Ge₃Sb₂Se₃Te₃ in C2/m, no. 12, +1.6% (001) biaxial strain; DFT-PBEsol; unit cell dimension a: 13.25 Å; lattice constant b: 5.831 Å; unit cell dimension c: 8.112 Å; crystal density: 6.089 g/cm3; mean distance to the closest neighbouring atom: 2.796 Å; minimum distance from Te to its nearest neighbors: 2.877 Å
WMoS₂Se₂, two-dimensional crystal; revTPSS; valence band maximum below the vacuum level: 5.54 eV
Cr₂FeRuN in P4/mmm, no. 123; SevenNet-l3i5 (machine-learned potential); volume per atom: 10.9 Å³/atom
K₂PtC₂ in P-3m1, no. 164, -1% (0001) biaxial strain; GLLB-SC; theoretical minimum direct band gap: 2.503 eV
Ta₂Nb₂WC₅ in R-3m, no. 166, +2% (0001) biaxial strain; DFT-PBEsol; relative change in the (0001) interplanar spacing: -1.544 %
WMo₃S₂Se₆ in Cm, no. 8, (100)-plane biaxial strain: -4.5%, cell clamped out of plane; r²SCAN+D3(BJ); mean distance to the closest neighbouring atom: 2.435 Å; minimum distance from S to its nearest neighbors: 2.372 Å; maximum distance from S to its first-shell neighbors: 2.379 Å
SnGe₃Si₂N₈ in Pm, no. 6; MACE-MPA-0 (machine-learned potential); Debye temperature derived from elastic moduli: 536.6 K
Ba3HfTi2O9 in P4/mmm, at 3 GPa; DFT-PBE; theoretical minimum direct band gap: 1.973 eV
Cd₄Zn₂S₃Se₃ in P-3m1, no. 164; RPBE (remark: doubtful); electronic density of states near the Fermi level (within about 0.4 eV): 0.111 states/eV per atom
InGa₅P₆ in Cm, no. 8, +3.6% shear, axes [100] and [001]; DFT (LDA); theoretical E_gap: 0.91 eV
PdCo₅ in P-6m2, no. 187, +2.4% (11-20) biaxial strain; DFT (LDA); electronic density of states near the Fermi level (within about 0.2 eV): 1.004 states/eV per atom; spin polarisation near the Fermi level: -64.81 %; maximum spin magnetic moment on a single atom: 1.723 μ_B
W₂S₃Se in P-3m1, no. 164, -1.2% (0001) biaxial strain; SevenNet-0+D3(BJ) (machine-learned potential) (remark: without LO-TO splitting); ω_max(Γ): 412 cm⁻¹
Co₅Ag₂Cu in P3m1, no. 156, -2.25% (0001) biaxial strain; DFT-PBEsol; theoretical E_gap: 0.00 eV
chloromagnesite (MgCl₂); GW (G₀W₀@PBE); theoretical E_gap: 8.14 eV; vs measured: band gap = 7.5 eV (estimated from Cl K X-ray emission and absorption spectra)
GaBP2 in P-4m2; DFT-r2SCAN; single-crystal elastic constant C13: 69.82 GPa; single-crystal elastic constant C33: 238.5 GPa; single-crystal elastic constant C44: 107.4 GPa
AlInN₂ in P4/nmm, no. 129; PET-MAD-S 1.6 (machine-learned potential); volume per atom: 10.6 Å³/atom
GaAl₃As₄ in Cm, no. 8; DFT-PBE; mh* (harmonic average over directions): 0.236 m_e
Pb2TiSnO6 in P4/mmm; PBEsol+U; volume per atom: 12.8 Å³/atom
NaLaScNbO₆ in C2/m, no. 12, +3% [100] uniaxial strain, lateral dimensions fixed; DFT-r2SCAN; strain energy: 8.858 meV atom⁻¹; longitudinal stress in uniaxial tension (+) or compression (−): 7.375 GPa
VNiCu in Imm2, no. 44, -3% strain applied along the [001] axis; DFT (LDA); volume per atom: 10.8 Å³/atom
W₂NbCrN₄ in P3m1, no. 156, +1% (0001) biaxial strain; DFT-PBEsol; volume per atom: 9.8 Å³/atom
AgInAsCl in P3m1, no. 156, +1% (0001) biaxial strain; DFT-PBEsol (remark: without LO-TO splitting); ω_max(Γ): 230 cm⁻¹
tetragonal CaTiO₃ perovskite, -2% strain applied along the [110] axis; GLLB-SC (remark: doubtful); mh* (harmonic average over directions): 1.380 m_e
W3MoSi8 in C2/m; DFT (LDA) (remark: doubtful: it includes the strain energy of another functional's geometry); E_f: -0.46 eV atom⁻¹